First-principles data

* WSr₃O₆ (Fm3̄m): DFT-HSE06 average volume per atom 15.3 Å^3/atom
* LiBS₂ (I4̄2d): DFT-PBE bulk modulus 70 GPa
* MnLuGe (Pnma): DFT-r2SCAN formation energy from the elements -0.67 eV atom⁻¹
* V₃CrAsSe₃ (Pm): DFT-r2SCAN maximum local magnetic moment 2.95 μB, saturation magnetization 0.00 T, E(lowest non-FM order) − E(FM) -150 meV per magnetic atom
* NaKTe (Pnma): DFT-HSE06 average volume per atom 34.0 Å^3/atom; vs observed: volume 33.78 Å³/atom (diffraction)
* Mo₃InTe₃ (P6₃/m): r²SCAN+rVV10 net spin moment 0.00 μB per atom
* NiNaKH₆ (F4̄3m): DFT-PBE net spin moment 0.00 μB per atom
* B19 IrMo (Pmma): DFT-PBE theoretical density 15.99 g/cm^3, energy relative to the most stable decomposition products -105 meV/atom, cohesion energy 7.16 eV atom⁻¹, Fermi-level density of states 0.69 per eV per atom
* KAlC₂O₆ (R3̄c): DFT-r2SCAN rigidity modulus 39 GPa, Young's modulus (Y) 98 GPa
* PmNdN₂ (R3̄m): r²SCAN+rVV10 formation energy from the elements -1.71 eV atom⁻¹
* MgB4N4 (P-3m1): DFT-PBE net spin moment 0.00 μB per atom
* Hg₄SeS₃ (Pm), compare: mixture: DFT-PBEsol volume calculated with the PBEsol functional 24.72 Å^3/atom, PBEsol formation enthalpy ΔH_f at 0 K -0.142 eV atom⁻¹
* Ni₂Li₅F₁₂ (P1): r²SCAN+U (remark: the magnetic order is undecided) maximum local magnetic moment 0.92 μB, saturation magnetization 0.06 T, E(lowest non-FM order) − E(FM) 0.0 meV per magnetic atom
* K₂C₂O₅ (C2): DFT-r2SCAN formation energy from the elements -1.75 eV atom⁻¹
* Ni₂KS₃ (R3̄m): DFT-r2SCAN theoretical density 3.45 g/cm^3, energy relative to the most stable decomposition products 13 meV/atom, cohesion energy 3.92 eV atom⁻¹
* Co₃ScC (Cmcm): DFT-r2SCAN bulk modulus 168 GPa
* MnCl2·2H2O (C2/m): r²SCAN+U+rVV10 theoretical density 2.36 g/cm^3, energy relative to the most stable decomposition products -6 meV/atom; vs observed: density 2.272 g/cm³ (pycnometry)
* MnKO₂ (P4̄m2): DFT-r2SCAN net spin moment 0.25 μB per atom
* Eu₂GeSe₄ (P2₁): r²SCAN+rVV10 computed band gap 0.10 eV
* SnHf₂S₅ (C2/m), spin-restricted: DFT-PBE formation energy from the elements -1.28 eV atom⁻¹
* CdLu₂O₄ (Fd3̄m): DFT-PBE average volume per atom 15.1 Å^3/atom
* Ag₉Tl₅Te₆ (P312): DFT-PBE formation energy from the elements -0.11 eV atom⁻¹
* MgNaSb (P4/nmm): DFT-r2SCAN theoretical density 3.41 g/cm^3, energy relative to the most stable decomposition products -118 meV/atom, cohesion energy 2.44 eV atom⁻¹
* Fe₂LiRb₄O₈ (Pmn2₁): r²SCAN+U (remark: the magnetic order is undecided) maximum local magnetic moment 2.34 μB, saturation magnetization 0.22 T, E(lowest non-FM order) − E(FM) 0.0 meV per magnetic atom